MgAs2O6(100) slab in No. 136, slab thickness = 6.7 Å by PBEsol -> IP 8.3 eV
FeSi-type RuSi(001) slab, slab thickness = 16.6 Å by PBEsol -> calculated band gap E_g 0.0 eV; vs measured: bulk RuSi (P213): band gap = 0.26 eV (electrical transport)
ZnWO4 in P2/c, (001) surface, 7.5 Å film by PW91 -> calculated lowest direct band-gap energy E_dir 2.865 eV
InScGe2O7 in No. 5 by LDA -> formation energy per atom -2.4 eV atom⁻¹
Ti4CN(100) slab in No. 65, slab thickness = 7.1 Å by PET-MAD-S 1.6 (machine-learned potential) -> specific surface energy 2.7 J m-2
Ag5PS4 in No. 36 by LDA (remark: doubtful: it includes the strain energy of another functional's geometry) -> formation energy per atom -0.1 eV atom⁻¹
Ta3Br8 in P-3m1, sheet, 1 layer by PBE+D3(BJ) -> formation energy per atom -1.0 eV atom⁻¹
α-ZrNI, 2D slab, 1 monolayer by r²SCAN+D3(BJ) -> cleaving energy 0.2 J m-2
3R-MoS2 in No. 160, 2D slab, 2-layer-thick film by PET-OMAD-S+D3(BJ) (machine-learned potential) -> cleaving energy 0.9 J m-2
wurtzite AlN by PBE0 -> calculated maximum gap around the Fermi energy 6.148 eV, calculated gap between the highest occupied and lowest unoccupied levels 6.148 eV; vs measured: band gap = 6.23 eV (wurtzite)
Be3Cd3S5Se in No. 156 by r2SCAN -> cell length a 3.804 Å, c lattice constant 19.28 Å
Ga2InPAs2 in No. 156 by r2SCAN -> cell length a 4.058 Å, c lattice constant 9.994 Å
AlGa2SbAs2(010) slab in No. 44, slab thickness = 8.3 Å by HSE06 -> IP 5.2 eV
HfZrCl8 (hafnium zirconium chloride) in No. 1, tellurium atom occupying a chlorine lattice site (TeCl) (site 4 of 4), 1 out of 24 by PBEsol -> total magnetization of the cell 1 μ_B, highest spin moment of any atom 0.850 μ_B
Cd2Hg3ZnTe6 (cadmium mercury zinc telluride) in No. 8, (010)-oriented surface, slab thickness = 20.2 Å by MACE-MPA-0 (machine-learned potential) -> specific surface energy 0.1 J m-2
ZrSiO4(110) slab in No. 141, slab thickness = 4.6 Å by HSE06@PBE -> calculated band gap E_g 6.0 eV; vs measured: bulk ZrSiO4 (I41/amd): band gap = 7.1 eV (estimate from synchrotron-excited luminescence spectra)